According to MACE-MPA-0 (machine-learned potential), rhombohedral AuRb5Sb2 [R-3m] has a bulk modulus K of 16 GPa.
At the DFT-LDA level, cubic perovskite yttrium monoaluminate [Pm-3m] shows a bulk modulus K of 231 GPa. When YAlO3 (Pnma) is measured, the bulk modulus is 192 GPa (isothermal equation of state from diffraction to 8.8 GPa).
At the MACE-MPA-0 (machine-learned potential) level, rhombohedral Al2Ga2AsSb3 [R3m] shows a bulk modulus K of 52 GPa.
According to MACE-MPA-0 (machine-learned potential), rhombohedral GaZnAg2Li4 [R3m] has a bulk modulus K of 43 GPa.
At the PET-OMat-S (machine-learned potential) level, Sc3HfRu8 [R3m] shows a bulk modulus K of 200 GPa.
According to MACE-MPA-0 (machine-learned potential), Ta3Nb3V2N8 [P3m1] has a bulk modulus K of 322 GPa.
At the GGA-PBEsol level, tetragonal Ag2LiNaSe2 [P4mm] shows a bulk modulus K of 43 GPa.
At the PET-OMat-S (machine-learned potential) level, Bi3N5 [Imm2] shows a bulk modulus K of 93 GPa.